Calculated properties

formula, space group, observed, functional, average volume per atom [A^3/atom]
Cd3S3HCl, #31, -, r2SCAN+rVV10, 23.6
Ta2O5, #74, Ta2O5 (Pmmm): volume = 12.73 Å³/atom (diffraction), r2SCAN+rVV10, 15.2
ordered Rb0.5Li0.5ScO2, #194, -, HSE, 12.3
Mg2Tm, #129, -, r²SCAN, 25.1
Zn10CuTlS12, #143, -, r2SCANh, 20.0
CaCs2P2S6, #14, -, r2SCAN+rVV10, 28.8
Al3CuPd2Hf6, #166, -, r²SCAN, 18.0
CaSnTe2, P4/nmm, -, r2SCAN+rVV10, 31.9